Computed values

We ran B3LYP on TiGeO4 (Cmmm) (-1% biaxial strain in the (100) plane) and found that its calculated E_g^dir is 3.114 eV. When Co (cobalt) (Fm-3m) is calculated with revTPSS, the N(E) within ~0.2 eV of E_F is 1.081 states/eV per atom, the Fermi velocity averaged over the Fermi surface is 4.011 10⁵ m/s, the spin polarisation of the electronic states near the Fermi level is -72.65 % and the highest spin moment of any atom is 1.653 μB. In experiments on Co (cubic close-packed (fcc), nanocrystalline, Fm-3m), the ordered moment is 1.8 μB (film, 21.6 nm, for Co, 300 K, SQUID magnetometry). We ran LDA on ScB2N3 (Fmm2) and found that its N(E) within ~0.2 eV of E_F is 0.256 states/eV per atom. When In2GaAlO6 (R3) is calculated with PBEsol (remark: doubtful), the direction-averaged hole mass m_h (harmonic mean) is 1.875 m₀.